Computed values

crystal	symmetry	experimental value	theory	remark	theoretical band-gap energy [eV]
Re3TcGa2Al2Si4	P4mm, no. 99	-	HSE06	-	0.81
Na<sub>7</sub>TlCl<sub>8</sub>	Fm-3m	-	HSE06	-	4.99
K4PtIn2	P-3m1	-	HSE06	-	0.00
V<sub>13</sub>O<sub>31</sub>	P-6	-	HSE06	-	0.00
Pt<sub>2</sub>AlGe	P2<sub>1</sub>/c	-	r2SCAN	-	0.00
MgZn<sub>2</sub>O<sub>3</sub>	Cmc2<sub>1</sub>	MgZn2O3 (alloy, P63mc): band gap 3.99 eV (film, optical transmission)	DD-RSH-CAM with spin-orbit coupling	-	5.15
Ba(O<sub>2</sub>)<sub>4</sub>	I4<sub>1</sub>/a	-	r2SCAN	-	0.81
Ho<sub>3</sub>Th<sub>2</sub>Pa<sub>3</sub>O<sub>16</sub>	Im-3m	-	HSE06	4f levels left out	4.57
Sr<sub>2</sub>ZnO<sub>3</sub>	Immm	-	HSE06	-	2.41
ZnGe<sub>8</sub>N<sub>10</sub>	R-3	-	HSE06	-	3.00
AgBi2NbTe2O10	P-1	-	HSE06	-	3.42
Ti<sub>8</sub>Ge<sub>15</sub>RuO<sub>48</sub>	P1	-	HSE06	-	2.50
Tc3Ge2As	P212121	-	r2SCAN+rVV10	-	0.00
Si<sub>2</sub>OCl<sub>6</sub>	P2<sub>1</sub>/c	-	HSE06	-	7.19
double perovskite Ba<sub>2</sub>CaMoO<sub>6</sub>	-	-	r2SCAN	-	2.49
ordered In<sub>1.25</sub>Ga<sub>0.75</sub>O<sub>3</sub>	P6<sub>3</sub>/mmc	-	HSE06	-	2.98
diarsenic pentasulfide (As<sub>2</sub>S<sub>5</sub>)	Fdd2	As2S5 (amorphous): optical gap 2.2 eV (optical absorption edge)	HSE06	-	2.99
trimagnesium diarsenide (Mg<sub>3</sub>As<sub>2</sub>)	I-42d	Mg3As2 (cubic, Ia-3): band gap 2.6 eV	HSE06	-	1.99
Ge<sub>2</sub>Sb<sub>2</sub>O<sub>9</sub>	C2/c	-	DD-r2SCANH with spin-orbit coupling	-	3.69
Al<sub>2</sub>Te<sub>5</sub>	C2/m	-	r2SCAN+rVV10	-	0.96
KCuZrTeSe<sub>2</sub>	P2<sub>1</sub>/m	-	r2SCAN	-	0.00
LiGa4As3Se2	I-4m2	-	r2SCAN+rVV10	-	1.17
RbHgI<sub>3</sub>	P4/mmm	-	r2SCAN+rVV10	-	0.54
MgAu2I4	P2/m	-	HSE06	-	3.37